First-principles data

Formula  Symmetry  Case  measured  Method  Remark  Result
Ta$_2$HfSe$_6$  C2/m, monoclinic  -  -  r²SCAN+D4  -  atomic volume 23 A^3/atom
IrCuB  Fdd2  (110) surface  -  r²SCAN  -  surface energy γ 1.8 J m-2
K3Hg8In3  Immm  (112) surface  -  r²SCAN+rVV10  -  surface energy γ 0.5 J m-2
TiTl$_2$O$_3$  Pnma, orthorhombic  -  -  r²SCAN  -  formation energy from the elements -2.1 eV/atom
calcium-ferrite-type Ga$_2$CaO$_4$  -  -  -  G0W0 from r²SCAN, before the exciton  -  calculated E$_g$ (G0W0, no excitonic correction) 5.70 eV
Ir$_2$PrSi  I4$_1$/amd, tetragonal  $\mathrm{V_{Pr}}^{0}$  -  r²SCAN  4f moments left out  ΔM$_{tot}$ per vacancy 0.00 μB
Ni$_2$W  Immm, orthorhombic  -  -  r²SCAN  -  formation energy from the elements 0.0 eV/atom
V$_3$TiC  Pnma, orthorhombic  -  -  r²SCAN  -  bulk modulus 202 GPa
MoNiSr$_2$O$_6$  I4/m, tetragonal  -  volume 12.16 Å³/atom (diffraction)  r²SCAN+U+rVV10  -  atomic volume 12 A^3/atom
Co$_5$Mn$_6$Ge  Imm2, orthorhombic  (010) slab  -  r²SCAN  -  surface energy γ 2.0 J m-2
Nb$_5$TaC$_6$  C2/m, monoclinic  -  -  r²SCAN  -  formation energy from the elements -0.6 eV/atom
scheelite VLuO$_4$  -  -  -  HSE06  -  magnetization M 0.0 μ_B/atom
AgSeO3Cl  P-1  -  -  r²SCAN+rVV10  -  magnetization M 0.0 μ_B/atom
CsCl-type ZnSc  -  -  -  r²SCAN+rVV10  -  elongation ratio of the Wulff shape 1; flatness of the equilibrium crystal shape 1; relative area of the most exposed facet family in the Wulff construction 53 %; average surface energy of the equilibrium crystal shape 1.693 J m-2; energy of formation of a 5 nm nanocrystal -0.168 eV/atom; Wadell sphericity of the Wulff polyhedron 0.97
GaGe$_2$Bi  I-42d, tetragonal  -  -  r²SCAN+rVV10  -  shear modulus G 31 GPa; Young's modulus 79 GPa
V3MnIr4  Cmmm  (001) surface  -  r²SCAN  -  surface energy γ 2.9 J m-2
Ni$_4$BaKP$_4$  P4/mmm, tetragonal  -  -  r²SCAN  -  shear modulus G 33 GPa; Young's modulus 84 GPa
V2CP MAX phase  P63/mmc  -  -  r²SCAN  -  bulk modulus 238 GPa
Ta$_{16}$PdBa$_7$O$_{48}$  P31m, trigonal  -  -  B3LYP  the magnetic order is undecided  maximum on-site magnetic moment 1.26 μB; magnetic polarization J 0.02 T
InNaTe$_2$  I4/mcm, tetragonal  -  -  derived from HSE06, and from the study of doping limits (r²SCAN+rVV10, against HSE06's band edges)  -  Fermi energy range ΔE$_F$ between the two doping limits 1.29 eV
TaInS$_2$  P-6m2, hexagonal  -  -  r²SCAN+rVV10  -  atomic volume 20 A^3/atom
La2Cu2O5  Pbam  (110) surface  -  r²SCAN  on (110), next to Cu and O  ΔE‡_diss from H$_2$(g) (r²SCAN) 0.25 eV; kinetic barrier to dissociation of surface-bound H$_2$ with the r2SCAN meta-GGA 0.37 eV; r2SCAN TS energy for H$_2$ dissociation relative to the gas-phase molecule and clean surface 0.25 eV; r2SCAN energy of H$_2$ fragments coadsorbed on neighboring sites -0.46 eV
L21 InAg$_2$Y  -  -  -  r²SCAN+rVV10  -  theoretical density 8.43 g cm⁻³; energy above the convex hull of competing phases -28 meV atom⁻¹; cohesion energy 3.75 eV/atom; DOS at E$_F$ 0.33 per eV per atom
wurtzite MgS  P6$_3$mc, hexagonal  -  -  DD-RSH-CAM  -  calculated smallest vertical gap relative to the band gap E$_g$, both from DD-RSH-CAM 0.00 eV